Computed values

We ran SCAN on trigonal Cu2ZrP2 (P-3m1) and found that its average DOS within approximately ±0.2 eV of the Fermi level is 0.118 states/eV per atom.
When tetragonal CaTiB4C4 (P4/m) is calculated with LDA, the average DOS within approximately ±0.2 eV of the Fermi level is 0.136 states/eV per atom.
When cubic elemental erbium (Fm-3m) (+1.6% uniaxial deformation along [001], cell otherwise fixed) is calculated with r2SCAN+D4, the average DOS within approximately ±0.2 eV of the Fermi level is 5.004 states/eV per atom, the spin polarisation of the electronic states near the Fermi level is -70.15 % and the highest spin moment of any atom is 2.685 μB. When unstrained Er (phase not stated) is measured, the ordered moment is 9 μB (for Er, 4.2 K, neutron diffraction).
We ran RPBE on hexagonal close-packed metallic silver and found that its average DOS within approximately ±0.2 eV of the Fermi level is 0.286 states/eV per atom, its mean carrier speed at the Fermi energy is 13.18 10⁵ m/s, its intraband plasma frequency ω_p (isotropic average) is 8.780 eV, its ω_p (basal plane) is 8.803 eV, its unscreened plasma frequency along c is 8.734 eV and its orientation-averaged ρλ product is 8.948 10⁻¹⁶ Ω m². Measurements on Ag (Fm-3m) find a plasma energy of 9.2 eV (Drude plasma energy) and a plasma energy of 9.01 eV (Drude fit by eye to infrared optical constants). Measurements on Ag (phase not stated) find a plasma energy of 9.01 eV (Drude fit to measurements, epsilon infinity taken as 1).
When orthorhombic AuCuSn2 (Pnnm) (-1% [001] uniaxial strain) is calculated with LDA, the average DOS within approximately ±0.2 eV of the Fermi level is 0.315 states/eV per atom, the strain energy is 0.259 meV/atom and the axial stress under uniaxial loading (tensile positive) is -0.558 GPa.
When rock salt hafnium(IV) carbide ((110) in-plane biaxial strain of +3%) is calculated with PBE, the average DOS within approximately ±0.2 eV of the Fermi level is 0.142 states/eV per atom, the strain energy is 34.33 meV/atom and the average in-plane normal stress (+ tensile, − compressive) is 14.35 GPa.
When an atomically thin sheet of VHfS2Se2 (uniaxial strain of +1% parallel to the shortest primitive vector) is calculated with PBE, the average DOS within approximately ±0.2 eV of the Fermi level is 0.403 states/eV per atom, the spin polarisation of the electronic states near the Fermi level is 79.56 % and the highest spin moment of any atom is 1.420 μB.
We ran WC on rhombohedral Mn2Te3 (R-3c) (ε_biax = +1.6% in the (0001) plane, all other strains zero) and found that its average DOS within approximately ±0.2 eV of the Fermi level is 0.722 states/eV per atom and its highest spin moment of any atom is 2.956 μB.
We ran r2SCAN on orthorhombic Nb2CN (Pmm2) and found that its average DOS within approximately ±0.2 eV of the Fermi level is 0.525 states/eV per atom and its mean carrier speed at the Fermi energy is 3.783 10⁵ m/s.
We ran r2SCAN on monoclinic Ti4NbN5 (C2/m) (ε_biax = +2% in the (010) plane, all other strains zero) and found that its average DOS within approximately ±0.2 eV of the Fermi level is 0.441 states/eV per atom, its strain energy is 15.80 meV/atom and its average in-plane normal stress (+ tensile, − compressive) is 12.89 GPa.
When monoclinic Ru5Cu2Al3 (P2/m) (under 10 GPa) is calculated with PBE, the average DOS within approximately ±0.2 eV of the Fermi level is 0.983 states/eV per atom.
We ran PBEsol on monoclinic Na4AgAlSn2 (C2/m) (-1% [001] uniaxial strain) (remark: doubtful) and found that its average DOS within approximately ±0.2 eV of the Fermi level is 0.155 states/eV per atom.
When trigonal Mo4BCP2 (P-3m1) is calculated with PBEsol, the average DOS within approximately ±0.2 eV of the Fermi level is 0.685 states/eV per atom.
When orthorhombic AgGaOS (Pmm2) (ε_biax = -3.6% in the (010) plane, all other strains zero) is calculated with PW91, the average DOS within approximately ±0.2 eV of the Fermi level is 0.119 states/eV per atom, the strain energy is 29.94 meV/atom and the average in-plane normal stress (+ tensile, − compressive) is -8.072 GPa.
When tetragonal MnFeCu3Ni3 (P-4m2) is calculated with PBEsol, the average DOS within approximately ±0.2 eV of the Fermi level is 0.965 states/eV per atom, the spin polarisation of the electronic states near the Fermi level is -62.19 % and the highest spin moment of any atom is 3.455 μB.
When tetragonal WCrN (P4/nmm) is calculated with rSCAN, the average DOS within approximately ±0.2 eV of the Fermi level is 0.450 states/eV per atom.